Se [P3121], +2% uniaxial strain along [11-20]
functional: PBE+D3(BJ)
wavenumber of the lowest-lying optical phonon at the Brillouin zone centre (negative if imaginary): 123.5 1/cm

SnHf3S8 [No. 164]
functional: GLLB-SC
conduction-band effective mass: 0.57 m_e

thortveitite-type Cd2As2O7, -0.75% biaxial strain in the (001) plane
functional: DFT (PBE)
cell parameter a: 7.064 Å
unit-cell edge length b: 9.177 Å
c-axis lattice parameter: 4.996 Å
mass density: 5.097 g/cm3
average nearest-neighbor distance ⟨dNN⟩: 1.814 Å
minimum first-shell coordination distance d_min of O: 1.705 Å
measured: Cd2As2O7 (C2/m): a = 6.945, b = 9.037, c = 4.853 Å (X-ray diffraction, on the paper's own axes)

AlLi2PTe [No. 123]
functional: PET-OMat-S (machine-learned potential)
wavenumber of the lowest-lying optical phonon at the Brillouin zone centre (negative if imaginary): -58.38 1/cm

Zr3HfO8 [No. 115]
functional: rev-vdW-DF2
average volume per atom: 11.2 Å³ per atom

bcc Fe [Im-3m], at 2 GPa
functional: MACE-MPA-0 (machine-learned potential)
average volume per atom: 11.8 Å³ per atom
measured: Fe (Im-3m) at ambient pressure: volume = 11.78 Å³/atom (diffraction)

MoWC [No. 30], +3% uniaxial strain along [100], other dimensions held
functional: RPBE
electronic density of states near the Fermi level (within about 0.4 eV): 0.548 states/eV per atom

cubic HfO2
functional: DFT (PBE)
mass density: 10.57 g/cm3
average nearest-neighbor distance ⟨dNN⟩: 2.206 Å
cell parameter a: 5.096 Å
minimum Hf–neighbor distance d_min: 2.206 Å
measured: density = 10.43 g/cm³ (cubic), a = 5.115 Å (fluorite)

RhLaGe3 [No. 107], -1% biaxial strain in the (001) plane
functional: DFT (PBE)
electronic density of states near the Fermi level (within about 0.2 eV): 0.322 states/eV per atom
energy relative to the unstrained structure: 2.108 meV atom⁻¹
average in-plane stress (σxx + σyy)/2 (tensile > 0): -1.675 GPa

ilmenite TiMgO3
functional: rigid-ion Morse (force field)
polycrystalline shear modulus in the Voigt-Reuss-Hill approximation: 78.90 GPa
modulus of elasticity (Hill average): 204.1 GPa
second-order elastic constant C11: 324.1 GPa
second-order elastic constant C12: 127.8 GPa
second-order elastic constant C13: 81.63 GPa
second-order elastic constant C33: 267.8 GPa

zinc-blende BP [F-43m], -2% uniaxial strain along [110]
functional: CHGNet 0.3.0 (machine-learned potential)
remark: without LO-TO splitting
highest-frequency Γ mode without LO–TO splitting: 558 1/cm
measured: unstrained BP (zinc blende, F-43m): highest zone-centre phonon = 794 cm⁻¹ (300 K, Raman scattering)

VSmO3 [No. 221]
functional: DFT (PBEsol)
mass density: 7.548 g/cm3
average nearest-neighbor distance ⟨dNN⟩: 2.057 Å
cell parameter a: 3.799 Å
avg. NN distance at the Sm site (12 neighbors): 2.687 Å
measured: a = 3.89 Å (diffraction); VSmO3 (perovskite, Pnma): density = 7.03 g/cm³ (from unit-cell volume)

Al3Rh [No. 221], +1% uniaxial strain along [111]
functional: PET-OMat-S (machine-learned potential)
energy relative to the unstrained structure: 0.589 meV atom⁻¹
uniaxial normal stress (compression negative): 1.260 GPa

YCsOS [No. 25]
functional: MACE-MPA-0 (machine-learned potential)
remark: without LO-TO splitting
highest-frequency Γ mode without LO–TO splitting: 378 1/cm

BiHfSrKO6 [No. 131]
functional: DFT (PBEsol)
average volume per atom: 14.1 Å³ per atom

MgGaInO4 [No. 160], +3% biaxial strain in the (0001) plane, other dimensions held
functional: DFT (PBEsol)
wavenumber of the lowest-lying optical phonon at the Brillouin zone centre (negative if imaginary): 98.81 1/cm
mean electronic dielectric constant ε∞: 4.208
orientationally averaged refractive index in the long-wavelength limit: 2.051